Calculated properties

| formula | symmetry | system | expt. | method | result |
|---|---|---|---|---|---|
| PtSiZr | Pnma, No. 62 | (001)-plane biaxial strain: +3% | PtSiZr (Pnma): a = 6.597, b = 3.902, c = 7.54 Å (powder XRD, on the paper's own axes) | PBEsol | lattice constant a 6.780 Å; cell parameter along the b axis 4.002 Å; c 7.390 Å; crystal density 10.41 g/cc; mean nearest-neighbour (NN) spacing 2.577 Å; d_min(Pt–first shell) 2.482 Å |
| Ga2ISb | P-6m2, No. 187 | - | - | rev-vdW-DF2 | lattice constant a 4.128 Å; c 18.67 Å; crystal density 4.678 g/cc; mean nearest-neighbour (NN) spacing 2.803 Å |
| Ru7Rh3 | P-6m2 | - | - | PBEsol | lattice constant a 2.694 Å; c 21.33 Å; crystal density 12.59 g/cc; mean nearest-neighbour (NN) spacing 2.630 Å |
| C7GeSi8 | P3m1, No. 156 | under 4 GPa pressure | - | rev-vdW-DF2 | lattice constant a 3.045 Å; c 22.96 Å; crystal density 3.436 g/cc; mean nearest-neighbour (NN) spacing 1.910 Å; d_min(Ge–first shell) 2.485 Å; maximum first-shell bond length around germanium 2.485 Å |
| Ag2CoCu | P2/m, No. 10 | (010)-plane biaxial strain: +1.6% | - | PBEsol | lattice constant a 4.755 Å; cell parameter along the b axis 2.632 Å; c 4.845 Å; crystal density 9.865 g/cc; mean nearest-neighbour (NN) spacing 2.632 Å; d_min(Co–first shell) 2.632 Å |
| Cr4Hf3NiTi6 | P6_3/mmc, No. 194 | - | - | PBE | lattice constant a 8.322 Å; c 7.566 Å |
| Ge2N8Si3Sn | C2, No. 5 | (001)-plane biaxial strain: +2% | - | PBEsol | lattice constant a 9.670 Å; cell parameter along the b axis 6.936 Å; c 6.678 Å; crystal density 4.831 g/cc; mean nearest-neighbour (NN) spacing 1.785 Å; d_min(Sn–first shell) 1.998 Å |
| NbO8TaY2 | C2, No. 5 | (010)-plane biaxial strain: +2.25% | - | PBE | lattice constant a 7.205 Å; cell parameter along the b axis 10.88 Å; c 5.209 Å; crystal density 6.250 g/cc; mean nearest-neighbour (NN) spacing 1.979 Å; d_min(Nb–first shell) 1.852 Å |